1. C54 TiSi2 [Fddd], at 2 GPa: optB88-vdW average DOS within approximately ±0.2 eV of the Fermi level 0.372 states/eV per atom
2. hexagonal niobium diboride, uniaxial strain ε = +1% along [11-20]: PBE average DOS within approximately ±0.2 eV of the Fermi level 0.332 states/eV per atom, average electron speed at the Fermi level 8.310 10⁵ m/s
3. hexagonal tungsten carbide [P-6m2, no. 187], +2.25% (10-10) biaxial strain, out-of-plane dimension fixed: r2SCAN average DOS within approximately ±0.2 eV of the Fermi level 0.121 states/eV per atom, ħω_p (directional average) 2.879 eV, directionally averaged resistivity–mean free path product 33.75 10⁻¹⁶ Ω m², energy difference ΔE with respect to the unstrained lattice 32.52 meV per atom, mean in-plane stress σ∥ (positive = tensile) 21.11 GPa
4. B19 WIr [Pmma, no. 51]: PBEsol average DOS within approximately ±0.2 eV of the Fermi level 0.607 states/eV per atom, average electron speed at the Fermi level 5.868 10⁵ m/s, arithmetic mean of the Voigt and Reuss shear moduli 205.0 GPa, VRH Young's modulus 518.4 GPa, VRH Poisson's ratio 0.264, aggregate compressional wave velocity VP 5.497 km/s
5. WTaGe2Si2 [P4/mmm, no. 123]: optB88-vdW average DOS within approximately ±0.2 eV of the Fermi level 0.269 states/eV per atom
6. LaRu2Si2 [I4/mmm, no. 139]: PBE average DOS within approximately ±0.2 eV of the Fermi level 0.430 states/eV per atom
7. β-LiAl [Fd-3m], -1% biaxial strain in the (001) plane: r2SCAN average DOS within approximately ±0.2 eV of the Fermi level 0.133 states/eV per atom, ħω_p (directional average) 2.562 eV, ωp (basal plane) 2.451 eV, Drude plasma frequency for light polarized along c 2.770 eV, directionally averaged resistivity–mean free path product 43.85 10⁻¹⁶ Ω m², in-plane ρλ product 48.62 10⁻¹⁶ Ω m²
8. ScSe (scandium monoselenide) [P63/mmc, no. 194], keeping the ScTe lattice: optB88-vdW average DOS within approximately ±0.2 eV of the Fermi level 0.907 states/eV per atom, average electron speed at the Fermi level 2.755 10⁵ m/s
9. fcc Ir [Fm-3m], +1.5% biaxial strain in the (001) plane: optB88-vdW average DOS within approximately ±0.2 eV of the Fermi level 1.004 states/eV per atom, average electron speed at the Fermi level 7.448 10⁵ m/s, ħω_p (directional average) 10.31 eV, ωp (basal plane) 10.38 eV, Drude plasma frequency for light polarized along c 10.17 eV, directionally averaged resistivity–mean free path product 3.737 10⁻¹⁶ Ω m²; vs measured: Ir (Fm-3m): product of resistivity and mean free path 3.8 10⁻¹⁶ Ω m² (film, 295 K, by Fuchs' model, Fuchs-Sondheimer fit of resistivity against thickness)
10. hexagonal close-packed rhenium, biaxially strained by +2.4% in the (0001) plane: PBE average DOS within approximately ±0.2 eV of the Fermi level 0.951 states/eV per atom, average electron speed at the Fermi level 4.335 10⁵ m/s, energy difference ΔE with respect to the unstrained lattice 35.80 meV per atom, mean in-plane stress σ∥ (positive = tensile) 14.77 GPa
11. AgTi3 [I4/mmm, no. 139], keeping the AgAl3 lattice: AM05 average DOS within approximately ±0.2 eV of the Fermi level 1.562 states/eV per atom, average electron speed at the Fermi level 1.782 10⁵ m/s
12. MoTi2N3 [I4/mmm], on the lattice of ZrTi2N3: PBE average DOS within approximately ±0.2 eV of the Fermi level 0.561 states/eV per atom
13. Zr2HfC3 [P-3m1]: PBEsol+SOC average DOS within approximately ±0.2 eV of the Fermi level 0.141 states/eV per atom
14. hexagonal hafnium diboride: LDA (VWN) average DOS within approximately ±0.2 eV of the Fermi level 0.102 states/eV per atom
15. NbC (niobium carbide) [P-6m2, no. 187]: r2SCAN average DOS within approximately ±0.2 eV of the Fermi level 0.784 states/eV per atom, average electron speed at the Fermi level 3.732 10⁵ m/s, ħω_p (directional average) 5.392 eV, ωp (basal plane) 5.622 eV, Drude plasma frequency for light polarized along c 4.899 eV, directionally averaged resistivity–mean free path product 7.214 10⁻¹⁶ Ω m²
16. Cu (copper), biaxially strained by -1.6% in the (001) plane: vdW-DF-cx average DOS within approximately ±0.2 eV of the Fermi level 0.285 states/eV per atom, average electron speed at the Fermi level 11.36 10⁵ m/s, ħω_p (directional average) 9.300 eV, ωp (basal plane) 9.284 eV, Drude plasma frequency for light polarized along c 9.333 eV, directionally averaged resistivity–mean free path product 6.494 10⁻¹⁶ Ω m²; vs measured: unstrained Cu (Fm-3m): plasma energy 8.76 eV (Drude fit to optical data), plasma energy 9.3 eV (optical constants), plasma energy 9.3 eV (bulk)
17. AuIn2 [Fm-3m], -3% biaxial strain in the (001) plane: PW91 average DOS within approximately ±0.2 eV of the Fermi level 0.328 states/eV per atom, average electron speed at the Fermi level 11.76 10⁵ m/s
18. gamma-TiCu [P4/nmm], -1.2% biaxial strain in the (110) plane: r2SCAN average DOS within approximately ±0.2 eV of the Fermi level 0.563 states/eV per atom, average electron speed at the Fermi level 3.974 10⁵ m/s, energy difference ΔE with respect to the unstrained lattice 3.645 meV per atom, mean in-plane stress σ∥ (positive = tensile) -3.593 GPa
19. hcp osmium: r2SCAN average DOS within approximately ±0.2 eV of the Fermi level 0.548 states/eV per atom, average electron speed at the Fermi level 8.284 10⁵ m/s
20. Sc2PC2 [I4/mmm, no. 139], keeping the Sc2BC2 lattice: PBEsol average DOS within approximately ±0.2 eV of the Fermi level 0.306 states/eV per atom, ħω_p (directional average) 5.285 eV, ωp (basal plane) 4.112 eV, Drude plasma frequency for light polarized along c 7.070 eV, directionally averaged resistivity–mean free path product 12.19 10⁻¹⁶ Ω m², in-plane ρλ product 17.04 10⁻¹⁶ Ω m²
21. CaNi2Si2 [I4/mmm]: PBEsol average DOS within approximately ±0.2 eV of the Fermi level 0.573 states/eV per atom, arithmetic mean of the Voigt and Reuss shear moduli 58.28 GPa, VRH Young's modulus 149.6 GPa, stiffness matrix element C11 200.0 GPa, stiffness matrix element C12 52.37 GPa, stiffness matrix element C13 87.63 GPa
22. InCu2Sb [P-6m2, no. 187]: PBEsol average DOS within approximately ±0.2 eV of the Fermi level 0.299 states/eV per atom, average electron speed at the Fermi level 10.04 10⁵ m/s, arithmetic mean of the Voigt and Reuss shear moduli 40.87 GPa, VRH Young's modulus 107.0 GPa, stiffness matrix element C11 136.4 GPa, stiffness matrix element C12 83.42 GPa
23. ZrW2 [Fd-3m, no. 227]: r2SCAN average DOS within approximately ±0.2 eV of the Fermi level 0.421 states/eV per atom
24. IrAg [P-6m2, no. 187], keeping the IrCu lattice: PBEsol average DOS within approximately ±0.2 eV of the Fermi level 1.171 states/eV per atom, average electron speed at the Fermi level 3.268 10⁵ m/s, ħω_p (directional average) 6.749 eV, ωp (basal plane) 7.131 eV, Drude plasma frequency for light polarized along c 5.913 eV, directionally averaged resistivity–mean free path product 5.953 10⁻¹⁶ Ω m²
25. ZrNbSi [P3m1, no. 156]: PBEsol average DOS within approximately ±0.2 eV of the Fermi level 0.635 states/eV per atom, average electron speed at the Fermi level 4.414 10⁵ m/s, arithmetic mean of the Voigt and Reuss shear moduli 34.30 GPa, VRH Young's modulus 94.48 GPa, stiffness matrix element C11 176.5 GPa, stiffness matrix element C12 89.12 GPa
26. SiC (silicon carbide) [P-6m2, no. 187]: PBE average DOS within approximately ±0.2 eV of the Fermi level 0.291 states/eV per atom, average electron speed at the Fermi level 10.78 10⁵ m/s, energy difference ΔE with respect to the zincblende phase 1310 meV per atom
27. TaVC [P3m1, no. 156]: PBE average DOS within approximately ±0.2 eV of the Fermi level 0.396 states/eV per atom, average electron speed at the Fermi level 2.569 10⁵ m/s
28. MoTaW2 [P4/mmm, no. 123], keeping the TiTaW2 lattice: PBE average DOS within approximately ±0.2 eV of the Fermi level 0.376 states/eV per atom, average electron speed at the Fermi level 7.904 10⁵ m/s
29. TiMoCu2 [P-6m2], on the lattice of TiTaCu2: PBEsol average DOS within approximately ±0.2 eV of the Fermi level 1.048 states/eV per atom, ħω_p (directional average) 4.710 eV, ωp (basal plane) 4.871 eV, Drude plasma frequency for light polarized along c 4.373 eV, directionally averaged resistivity–mean free path product 8.393 10⁻¹⁶ Ω m², in-plane ρλ product 7.828 10⁻¹⁶ Ω m²
30. Lu (lutetium) [P63/mmc, no. 194]: rev-vdW-DF2 average DOS within approximately ±0.2 eV of the Fermi level 1.658 states/eV per atom, average electron speed at the Fermi level 2.999 10⁵ m/s
31. MoP (molybdenum phosphide) [I41md, no. 109], keeping the TaP lattice: WC average DOS within approximately ±0.2 eV of the Fermi level 0.656 states/eV per atom, average electron speed at the Fermi level 3.772 10⁵ m/s
32. Ta2Si [I4/mcm]: LAK average DOS within approximately ±0.2 eV of the Fermi level 0.466 states/eV per atom